With PBE, we obtain for SnSi$_{2}$Ge$_{3}$ in P3m1, #156 a lattice parameter a of 4.087 Å, a unit-cell edge length c of 20.32 Å, a volumetric mass density of 4.437 g/cm^3, a mean nearest-neighbour distance of 2.472 Å, a shortest center-to-vertex distance in the Sn coordination polyhedron of 2.584 Å and a maximum distance from Sn to its first-shell neighbors of 2.682 Å. Calculations on PtCoO2 in R-3m (+3% uniaxial strain along [0001]) with PBEsol (remark: doubtful) yield an average DOS within approximately ±0.2 eV of the Fermi level of 0.214 states/eV per atom. Calculations on wurtzite InP with PBE0 yield a calculated smallest direct gap of 1.783 eV. Experiment gives InP (P63mc) a band gap of 1.42 eV (nanostructure, 300 K, photoluminescence). Calculations on Sn$_{2}$GeTe$_{3}$ in P$\bar{3}$m1, #164 with PBEsol yield a lattice parameter a of 4.346 Å, a unit-cell edge length c of 10.73 Å, a volumetric mass density of 6.552 g/cm^3 and a mean nearest-neighbour distance of 3.057 Å. With GFN1-xTB (tight binding), we obtain for SiGe in Pmma, #51 (+3% (010) biaxial strain) an atomic volume of 24.1 Å^3/atom. Calculations on strontium vanadium silver oxide (SrV$_{2}$AgO$_{6}$) in Cmmm, #65 with PBE+U yield a lattice parameter a of 7.681 Å, a b of 7.691 Å and a unit-cell edge length c of 3.876 Å. Calculations on Sb in Pm-3m with LDA yield a lattice parameter a of 3.040 Å, a volumetric mass density of 7.193 g/cm^3 and a mean nearest-neighbour distance of 3.040 Å. In the lab, it shows a = 3.16 Å (diffraction). In the lab, Sb (antimony, A7 (arsenic type), R-3m) shows a density of 6.7 g/cm³. Calculations on PdCuNiSn intermetallic in F$\bar{4}$3m, #216 (cell parameters taken from AgCuNiSn) with LDA (VWN) yield a magnetic moment of 0.00 Bohr magnetons per atom.